rhombohedral SiCl3 (space group R-3), +0.75% shear strain between [1-100] and [11-20] / r²SCAN+D3(BJ) (remark: doubtful) / average electron effective mass 1.43 m0
monoclinic C6Br6 (space group P2_1/c) / rev-vdW-DF2 / average electron effective mass 0.84 m0
trigonal Zr2SnSSe5 (space group P3m1) / TASK / average electron effective mass 0.49 m0
rhombohedral Be2Mg3Se2Te3 (space group R3m) / r2SCAN / average electron effective mass 0.25 m0
monoclinic Ba3MoO6 (space group C2/m), +6.75% shear strain between [100] and [010] / HSE06 (remark: doubtful) / average electron effective mass 0.82 m0
trigonal bismuth(III) sulfide (space group P31c), +1.6% biaxial strain in the (0001) plane, other dimensions held / HSE06 / average electron effective mass 0.27 m0 [measured: Bi2S3 (Pnma): electron mass = 0.76 m_e (polycrystal, 3.4e+19 carriers per cm³, 295 K)]
K3SiBr7 (space group P4/mbm) / r2SCAN / average electron effective mass 0.94 m0
BaCaMo2O8 (space group I-4) / LDA (remark: doubtful) / average electron effective mass 2.16 m0
triclinic magnesium pyrovanadate, +3% biaxial strain in the (001) plane / PBEsol (remark: doubtful) / average electron effective mass 4.93 m0
trigonal Ga2Al2PAs3 (space group P3m1) / r2SCAN / average electron effective mass 0.33 m0
tetragonal carbon ditelluride (space group P4_2/mnm) / rev-vdW-DF2 / average electron effective mass 0.60 m0
C10H6B2F4N4 (space group C2/m), at 4 GPa / LDA / average electron effective mass 3.56 m0
BaTiO3 (space group Amm2), +3% shear strain between [010] and [100] / mTASK / average electron effective mass 0.88 m0 [measured: unstrained BaTiO3 (phase not stated): electron mass = 10 m_e (smallest effective mass, slightly oxygen-deficient)]
h-boron nitride (space group P6_3/mmc), -2.4% uniaxial strain along [1-100] / LDA / average electron effective mass 0.50 m0
tetragonal CaAgTeF (space group P4/nmm), -0.5% uniaxial strain along [001] / PBEsol / average electron effective mass 0.22 m0
WO3 (space group P-421m), -0.8% uniaxial strain along [001] / r2SCAN (remark: doubtful) / average electron effective mass 0.39 m0 [measured: unstrained WO3 (P21/c): electron mass = 0.9 m_e (298 K, approximate value)]
trigonal Mg3Zn3Se4Te2 (space group P3m1) / HSE06 / average electron effective mass 0.16 m0
H3PO4 (space group Cm), at 1 GPa / r²SCAN+D4 / average electron effective mass 0.49 m0
C4H4O2 (space group P21) / HSE06+D3 / average electron effective mass 1.77 m0
tetragonal Ac2HfN2S2 (space group I4/mmm), +3% uniaxial strain along [001], other dimensions held / HSE06 / average electron effective mass 0.40 m0
orthorhombic CsMg3CdP3 (space group Pmm2), on the lattice of CsMg3CdAs3 / EV93 / average electron effective mass 0.33 m0
delafossite CuAlO2 (space group R-3m), +2% uniaxial strain along [0001] / r2SCAN / average electron effective mass 0.68 m0
GeSiO4 (space group P-421m), +1.6% biaxial strain in the (001) plane / PBEsol / average electron effective mass 0.33 m0
trigonal ordered In0.5Ga0.5Te (space group P3m1) / TASK (remark: doubtful) / average electron effective mass 0.15 m0